First-principles data

MACE-MPA-0 (machine-learned potential) run on Mg3CdZn2O6 in Cm, -1.2% biaxial strain in the (001) plane finished: mean atomic volume = 13 Å³/atom
vdW-DF-C09 run on MoReTe4 in P-6m2, hexagonal finished: density of states N(E) averaged over approximately EF ± 0.2 eV = 0.593 states/eV per atom
DFT (PBEsol) run on LaN2OTa in Fmmm, orthorhombic, -1% uniaxial strain along [010] finished: mean atomic volume = 13 Å³/atom
DFT (r2SCAN) run on CSnZr2 MAX phase, +1.5% biaxial strain in the (0001) plane, other dimensions held finished: density of states N(E) averaged over approximately EF ± 0.2 eV = 0.371 states/eV per atom, ΔE vs. the undeformed cell = 7.636 meV atom⁻¹, average in-plane stress (tensile positive) = 4.498 GPa
DFT-LDA run on orthorhombic BaCl2 in Pnma, orthorhombic finished: theoretical direct band gap = 4.781 eV
GLLB-SC run on 4H-S2Sn in P6_3mc, hexagonal finished: theoretical direct band gap = 2.678 eV; vs lab value: S2Sn (P-3m1): smallest direct gap 2.88 eV (optical measurement)
DFT (PBEsol) run on O4SiTi in Cmmm, orthorhombic, +1.5% uniaxial strain along [001] (remark: doubtful) finished: ⟨ε∞⟩ = 5.741
PW91 run on LiNbO6Sr3 in R-3c, rhombohedral finished: mean atomic volume = 14 Å³/atom
DFT (PBEsol) run on FeCoMnNi in Pmmm, +2% uniaxial strain along [100], other dimensions held finished: theoretical electronic band gap = 0.0 eV
PET-OMat-S (machine-learned potential) run on ordered AlP0.5Sb0.5 in P-4m2, tetragonal finished: bulk modulus B0 = 63 GPa
DFT (r2SCAN) run on ordered Zr0.5Hf0.5S2 in R-3m, rhombohedral finished: mean atomic volume = 19 Å³/atom
DFT (PBEsol) run on SSe2TeZn4 in Pm, monoclinic, +1.5% biaxial strain in the (010) plane, other dimensions held finished: electron effective mass = 0.10 m0
DFT (PBE) run on TiRhCoAl in P4mm finished: mean atomic volume = 13 Å³/atom
SevenNet-0 (machine-learned potential) run on N2VZr in Pmmm, orthorhombic, +2.25% shear strain between [001] and [010] finished: ΔE vs. the undeformed cell = 0.754 meV atom⁻¹, shear stress component = 0.997 GPa
DFT (PBE) run on chalcopyrite MgP2Si, +3% biaxial strain in the (001) plane finished: mean atomic volume = 21 Å³/atom; vs lab value: unstrained MgP2Si (I-42d): volume 20.65 Å³/atom (diffraction)
PET-OMat-S (machine-learned potential) run on Li2RhGa in F-43m, +1.5% biaxial strain in the (001) plane finished: mean atomic volume = 14 Å³/atom; vs lab value: unstrained Li2RhGa (F-43m): volume 13.72 Å³/atom (diffraction)